{"formula": "K2Sn2S5", "sg": "C2/c, No. 15", "xc": "r2SCAN meta-GGA", "bulk modulus [GPa]": 28}
{"formula": "Ca5Bi3", "sg": "P63/mcm, No. 193", "xc": "r²SCAN+rVV10", "bulk modulus [GPa]": 37}
{"formula": "ScZr5ZnSb", "sg": "C2, No. 5", "xc": "r²SCAN+rVV10", "bulk modulus [GPa]": 98}
{"formula": "Sc3VO", "sg": "P4/mmm, No. 123", "xc": "r2SCAN meta-GGA", "bulk modulus [GPa]": 97}
{"formula": "GeS", "sg": "P21/m, No. 11", "observed": "GeS (alpha-SnS type, Pnma): bulk modulus 40.7 GPa", "xc": "r²SCAN+rVV10", "bulk modulus [GPa]": 35}
{"formula": "Na2GeO3", "sg": "Cmc21", "xc": "r²SCAN+rVV10", "bulk modulus [GPa]": 63}
{"formula": "Ba2SiTe2S2", "sg": "P21/m, No. 11", "xc": "r²SCAN+rVV10", "bulk modulus [GPa]": 32}
{"formula": "PbS2", "sg": "I4/mcm, No. 140", "xc": "r2SCAN meta-GGA", "bulk modulus [GPa]": 58}
{"formula": "SrHf2ZrN4", "sg": "R-3m, No. 166", "xc": "r2SCAN meta-GGA", "bulk modulus [GPa]": 212}
{"formula": "Nd4TeSe5", "sg": "P21/m, No. 11", "xc": "r²SCAN+rVV10", "bulk modulus [GPa]": 68}
{"formula": "HfTaB4", "sg": "Cmcm, No. 63", "xc": "r2SCAN meta-GGA", "bulk modulus [GPa]": 286}
{"formula": "V10Re3Fe3Sb2", "sg": "I4/mmm, No. 139", "xc": "r2SCAN meta-GGA", "bulk modulus [GPa]": 143}
{"formula": "CaAl2ThO6", "sg": "P21/m", "xc": "r2SCAN meta-GGA", "bulk modulus [GPa]": 196}
{"formula": "AgIn5Se4S4", "sg": "F-43m, No. 216", "xc": "r²SCAN+rVV10", "bulk modulus [GPa]": 69}
{"formula": "Sc3O", "sg": "P-3m1, No. 164", "xc": "r2SCAN meta-GGA", "bulk modulus [GPa]": 75}
{"formula": "ZrWC2", "sg": "P63/mmc", "xc": "r2SCAN meta-GGA", "bulk modulus [GPa]": 311}
{"formula": "In2Te2Se", "sg": "Cc, No. 9", "xc": "r²SCAN+rVV10", "bulk modulus [GPa]": 24}
{"formula": "TiZnGa2", "sg": "P4/mmm", "xc": "r2SCAN meta-GGA", "bulk modulus [GPa]": 117}
{"formula": "Li2O", "sg": "Fm-3m", "observed": "bulk modulus 82 GPa (300 K, from elastic constants by inelastic neutron scattering)", "xc": "r2SCAN meta-GGA", "bulk modulus [GPa]": 87}
{"formula": "NaTi2N3", "sg": "Cmc21, No. 36", "xc": "r2SCAN meta-GGA", "bulk modulus [GPa]": 110}
{"formula": "V2O5", "sg": "P63/m, No. 176", "observed": "V2O5 (Pmmn): bulk modulus 50 GPa", "xc": "r²SCAN+D4", "bulk modulus [GPa]": 40}
{"formula": "LiC32O4N2H33", "sg": "P1", "xc": "r²SCAN+D4", "bulk modulus [GPa]": 10}
{"formula": "Mg3HgTe4", "sg": "I-42m", "xc": "r²SCAN+rVV10", "bulk modulus [GPa]": 40}
{"formula": "IrAg27Al4", "sg": "Pm-3m, No. 221", "xc": "r2SCAN meta-GGA", "bulk modulus [GPa]": 112}
{"formula": "CsCr6Ge5Te18", "sg": "P-3m1", "xc": "r²SCAN+rVV10", "bulk modulus [GPa]": 13}
{"formula": "La12CuIr5O36", "sg": "P-1, No. 2", "xc": "r2SCAN meta-GGA", "bulk modulus [GPa]": 82}
{"formula": "CoGeAs", "sg": "P21/c, No. 14", "xc": "r2SCAN meta-GGA", "bulk modulus [GPa]": 130}
{"formula": "CaY12Zr2MoO24", "sg": "P-1, No. 2", "xc": "r2SCAN meta-GGA", "bulk modulus [GPa]": 145}
{"formula": "Ni13Rh2O16", "sg": "R-3m", "xc": "r²SCAN+U", "bulk modulus [GPa]": 198}
{"formula": "BaIr2Al9", "sg": "P6/mmm, No. 191", "xc": "r2SCAN meta-GGA", "bulk modulus [GPa]": 93}
{"formula": "Nb3SbSe6", "sg": "P6322, No. 182", "xc": "r²SCAN+rVV10", "bulk modulus [GPa]": 68}
{"formula": "LiBaAl3N4", "sg": "P-1", "xc": "r2SCAN meta-GGA", "bulk modulus [GPa]": 135}